Lattice constant c: calculated and measured

### hexagonal PtPb
| source | value | notes |
|---|---|---|
| measured | 5.46 Å | NiAs type (B8) |
| measured | 5.47 Å | powder X-ray diffraction |
| measured | 5.467 Å | anti-NiAs type, 298 K |
| PBE0 | 5.495 Å | calculated |
| r2SCAN | 5.522 Å | calculated |
| HSE06 | 5.499 Å | calculated |
| LDA | 5.44 Å | calculated |
| PBEsol | 5.47 Å | calculated |

### schafarzikite-type NiSb2O4
| source | value | notes |
|---|---|---|
| measured | 5.922 Å | tetragonal |
| measured | 5.908 Å | schafarzikite type |
| measured | 5.92 Å | PbPb2O4 type |
| measured | 5.91 Å | Pb3O4 type |
| PBE+U | 6.058 Å | calculated |

### Co-åkermanite (Ca2CoSi2O7)
| source | value | notes |
|---|---|---|
| measured | 5.027 Å | 297 K, diffraction |
| measured | 5.015 Å | diffraction |
| r2SCAN | 5.002 Å | calculated |
| PBE+U | 5.064 Å | calculated |

### hcp Hf (P63/mmc)
| source | value | notes |
|---|---|---|
| measured | 5.06 Å | hexagonal |
| PBEsol | 4.995 Å | calculated |
| LDA | 4.944 Å | calculated |
| PBE0 | 5.078 Å | calculated |
| HSE06 | 5.073 Å | calculated |
| PBE | 5.056 Å | calculated |